formula, space group, case, theory, remark, result, observed
Be4CdSe5 (100) surface, I-4m2, 3.7 Å thick film, GGA-PBEsol, -, ionization energy 5.18 eV, -
LaO8Si2Ta, I-4m2, -, GGA-PBE, -, volume 12.1 Å³ per atom, -
OSSn, P2_13, "point defect Cu_{i}^0, 24-atom supercell, elemental reference states", GGA-PBEsol, -, formation energy 1.18 eV, -
MoNW (11-20) surface, R3m, 7.2 Å thick film, LDA, -, work function 4.56 eV, -
BiNa (110) surface, P4/mmm, 9.6 Å thick film, PBE+D3, -, work function 3.05 eV, -
Ga2NiSe4 (101) surface, I-42m, 4.9 Å thick film, GGA-PBE, -, magnetic moment 0.29 μB per atom, -
zinc silicon nitride (11-20) surface, R3m, 9.3 Å thick film, GGA-PBE, -, electron affinity 4.27 eV, -
GaGeTe, R-3m, "sheet, 2 layers", r²SCAN+D3(BJ), -, electron affinity 4.05 eV, -
GeSi4Sn, P2_1, -, r²SCAN, -, lattice constant a 5.668 Å; lattice constant b 5.657 Å; lattice constant c 8.941 Å, -
MoSTe3W, P-3m1, "point defect Sb_{Te} (site 1 of 3), 1 out of 18", LDA, doubtful: it includes the strain energy of another functional's geometry, substitution energy 1.00 eV, -
cinnabar mercuric telluride (10-10) surface, -, 10.9 Å thick film, GGA-PBE, -, surface energy 0.13 J/m², -
cesium triiodide, Pnma, -, HSE, -, calculated smallest direct gap 2.754 eV, band gap 1.79 eV (single crystal)
BaPb3 (0001) surface, R-3m, 5.7 Å thick film, LDA, -, surface energy 0.46 J/m², -
O4TaTi, Cmmm, "point defect Sb_{Ta}, biaxial ε∥ = -1% on (100) ≡ {110}_tet, doping level 1/4", GGA-PBEsol, doubtful, density of states within about 0.4 eV of the Fermi level 0.325 states/eV per atom; spin polarisation near the Fermi level 8.47 %; net spin moment of the cell 0.368 μB; largest spin moment on one atom 0.103 μB, -
L10 NiPd, -, -, GGA-PBEsol, -, longitudinal speed of sound in a polycrystal 5.435 km/s; transverse speed of sound in a polycrystal 2.767 km/s; elastic Debye temperature 396.4 K, -
ordered Hf0.25Zr0.75S2, P-3m1, "isolated sheet, 2 ML", HSE06@PBE, -, calculated smallest direct gap 1.995 eV, -
ordered Ga0.5Al0.5P (010) surface, Pmc2_1, 20.2 Å thick film, GGA-PBE, -, electron affinity 4.08 eV, -
Zr4SeS7, -, sheet, r²SCAN, -, electron affinity 5.25 eV, -
Co4NiPt2, C2/m, -, EAM (force field), -, volume 12.1 Å³ per atom, -
ordered W0.5Mo0.5, Ama2, -, r²SCAN, -, lattice constant a 5.061 Å; lattice constant b 7.127 Å; lattice constant c 7.129 Å; density 14.45 g/cm³; mean distance to the nearest neighbour 2.596 Å; mean distance from Mo to its 12 nearest neighbours 2.864 Å, -
anti-K2NiF4-type Ca4OP2 (100) surface, -, 9.0 Å thick film, PBEsol0, -, calculated smallest direct gap 2.048 eV, -
anatase HfO2, I41/amd, -, CHGNet 0.3.0 (machine-learned potential), -, volume 14.2 Å³ per atom, HfO2 (P21/c): volume 11.53 Å³/atom (diffraction)
HfO8VW2, Pmm2, -, GGA-PBEsol, doubtful, density 5.737 g/cm³; mean distance to the nearest neighbour 1.894 Å; lattice constant a 3.972 Å; lattice constant b 6.373 Å; lattice constant c 8.291 Å; mean distance from W to its 5 nearest neighbours 1.939 Å, -
rhodium sesquisulfide, R-3c, -, GGA-PBE, -, formation energy -0.49 eV per atom, "Rh2S3 (orthorhombic, Pbcn): formation enthalpy -243 kJ/mol (298 K)"